{"formula": "La₄N₂Te₃", "sg": "C2/c, no. 15", "xc": "r2SCAN", "formation enthalpy [eV atom⁻¹]": -1.89}
{"formula": "intermetallic HfNi₅", "sg": "Cmmm, no. 65", "case": "biaxially strained by +3% in the (100) plane", "xc": "LDA", "remark": "doubtful: the average over energy may be far from the value at the Fermi level itself, and can even change the other way", "N(E) within ~0.2 eV of EF [states/eV per atom]": 1.039}
{"formula": "YPt2NiB", "sg": "P4/mmm", "xc": "r2SCAN", "cell volume per atom [Å^3/atom]": 15.0}
{"formula": "barium gold gallium germanide (BaAuGaGe₂)", "sg": "I4̄m2, no. 119", "xc": "PBEsol", "lowest ω_opt(Γ) (< 0 if imaginary) [cm-1]": -32.59}
{"formula": "NbPtAl", "sg": "F-43m", "xc": "r2SCAN", "remark": "doubtful", "hole eff. mass (directional harmonic avg.) [mₑ]": 0.153}
{"formula": "rhombohedral tungsten disulphide", "case": "+4.5% biaxial (0001) strain at constant perpendicular cell length", "xc": "rev-vdW-DF2", "strain energy [meV/atom]": 60.66, "mean in-plane stress (negative in compression) [GPa]": 11.17}
{"formula": "rubidium thorium gold telluride (Rb₂ThAu₂Te₄)", "sg": "C2/m, no. 12", "xc": "MS0", "remark": "doubtful: it relaxed to a cell whose proportions differ from the given one's by over 8%", "calculated minimum vertical band gap [eV]": 0.930}
{"formula": "Cu₂HgTiSSe₃", "sg": "Cm, no. 8", "case": "shear strain of +4.5% between the [001] and [010] directions", "xc": "r2SCAN", "lowest ω_opt(Γ) (< 0 if imaginary) [cm-1]": 34.37}
{"formula": "magnesium cadmium zinc selenide (Mg₃CdZn₂Se₆)", "sg": "P3m1, no. 156", "xc": "PET-MAD-S 1.6+D3(BJ) (machine-learned potential)", "elastic tensor component C44 [GPa]": 15.29, "Hill-averaged Poisson ratio": 0.340, "polycrystalline longitudinal sound velocity [km/s]": 4.222, "transverse wave speed cT in a polycrystalline solid [km/s]": 2.079, "θD from elastic constants [K]": 237.4}
{"formula": "In3GaAs4", "sg": "P-4m2", "experimental value": "In3GaAs4 (alloy, F-43m): band gap = 0.57 eV (13 K, photoluminescence)", "xc": "TASK", "calculated minimum vertical band gap [eV]": 0.702}
{"formula": "intermetallic Hf₂Mo", "sg": "I4/mmm, no. 139", "xc": "LDA", "calculated bandgap energy [eV]": 0.00}
{"formula": "TaNb₃As₂P₂", "sg": "Cm, no. 8", "xc": "PBEsol", "lowest ω_opt(Γ) (< 0 if imaginary) [cm-1]": 133.3}
{"formula": "calcium scandium antimonide (CaScSb)", "sg": "P4/nmm, no. 129", "xc": "PBEsol", "remark": "without LO-TO splitting", "top zone-centre optical mode [cm-1]": 241}
{"formula": "Ca2YS3", "sg": "P-3m1", "case": "+3% uniaxial strain along [0001], other dimensions held", "xc": "PBEsol", "remark": "without LO-TO splitting", "top zone-centre optical mode [cm-1]": 295}
{"formula": "LaSe2", "sg": "C2/m", "xc": "HSE06", "d_avg (Se site to first-shell neighbours) [Å]": 2.904}
{"formula": "gallium aluminum nitride (Ga₃AlN₄)", "sg": "I4̄2m, no. 121", "case": "+2.4% biaxial (001) strain at constant perpendicular cell length", "xc": "GFN1-xTB (tight binding)", "strain energy [meV/atom]": 9.537, "mean in-plane stress (negative in compression) [GPa]": 4.724}
{"formula": "intermetallic NbIrCu₄", "sg": "F4̄3m, no. 216", "xc": "r²SCAN+SOC", "formation enthalpy [eV atom⁻¹]": -0.16}
{"formula": "hafnium molybdenum titanium silicide (HfMoTi₂Si₄)", "sg": "Pm, no. 6", "xc": "PET-OMat-S (machine-learned potential)", "lowest ω_opt(Γ) (< 0 if imaginary) [cm-1]": 138.5}
{"formula": "SrPbSn2O6", "sg": "R3", "case": "-1.6% uniaxial strain along [0001]", "xc": "DD-r²SCANH+SOC", "calculated bandgap energy [eV]": 4.30}
{"formula": "intermetallic MoNiAl", "sg": "Imma, no. 74", "xc": "PBEsol", "remark": "without LO-TO splitting", "top zone-centre optical mode [cm-1]": 571}
{"formula": "copper(III) fluoride", "sg": "C2/m, no. 12", "case": "-2.4% biaxial (001) strain at constant perpendicular cell length", "xc": "mTASK", "highest spin magnetic moment among all atomic sites [μ_B]": 1.115}
{"formula": "Ag₂PSe₄", "sg": "I4̄2m, no. 121", "xc": "r²SCAN+rVV10+SOC", "N(E) within ~0.2 eV of EF [states/eV per atom]": 0.480}
{"formula": "half-Heusler MgPtSb", "case": "biaxially strained by +1% in the (110) plane", "xc": "PBEsol", "N(E) within ~0.2 eV of EF [states/eV per atom]": 0.415, "average band velocity magnitude at EF [10⁵ m/s]": 7.833, "strain energy [meV/atom]": 1.848, "mean in-plane stress (negative in compression) [GPa]": 1.389}
{"formula": "intermetallic Ca₆MgCd₃In₂", "sg": "I4mm, no. 107", "xc": "SevenNet-0 (machine-learned potential)", "remark": "without LO-TO splitting", "top zone-centre optical mode [cm-1]": 162}
{"formula": "intermetallic Mg₂RhAl₂In", "sg": "C2/m, no. 12", "xc": "r2SCAN", "ρ [g/cm³]": 4.909, "avg. NN distance rNN [Å]": 2.750, "cell parameter a [Å]": 8.965, "b lattice parameter [Å]": 5.274, "unit-cell edge length c [Å]": 5.391, "β angle of the conventional unit cell [degrees]": 121.8}
{"formula": "Ga₂TeS", "sg": "R3m, no. 160", "case": "under an applied pressure of 1 GPa", "xc": "rev-vdW-DF2", "cell volume per atom [Å^3/atom]": 25.5}
{"formula": "In₃NPSb", "sg": "P3m1, no. 156", "xc": "MS1", "formation enthalpy [eV atom⁻¹]": 0.17}
{"formula": "Rb₂Li₄PSb", "sg": "Pmm2, no. 25", "xc": "PET-MAD-S 1.6 (machine-learned potential)", "formation enthalpy [eV atom⁻¹]": -0.65}
{"formula": "intermetallic TiZnGa", "sg": "P6̄m2, no. 187", "xc": "PBEsol", "⟨ρλ⟩ (orientational average) [10⁻¹⁶ Ω m²]": 18.92, "ρλ figure of merit for basal-plane transport [10⁻¹⁶ Ω m²]": 43.09, "ρ × λ parallel to the c axis [10⁻¹⁶ Ω m²]": 8.916, "Hill-averaged Poisson ratio": 0.218, "polycrystalline longitudinal sound velocity [km/s]": 5.925, "transverse wave speed cT in a polycrystalline solid [km/s]": 3.557}
{"formula": "intermetallic NbMo₅", "sg": "Cmmm, no. 65", "xc": "SevenNet-l3i5 (machine-learned potential)", "cell volume per atom [Å^3/atom]": 16.2}
{"formula": "intermetallic CuAg₂Al", "sg": "I4/mmm, no. 139", "xc": "TM", "cell volume per atom [Å^3/atom]": 14.8}
{"formula": "intermetallic HfCo₃", "sg": "Pm3̄m, no. 221", "case": "lattice parameters set to HfIr₃ values", "experimental value": "unstrained HfCo3 (C15, Fd-3m): saturation moment per atom = 0.09 μB", "xc": "HSE06", "total magnetic moment per atom [μB per atom]": 1.25}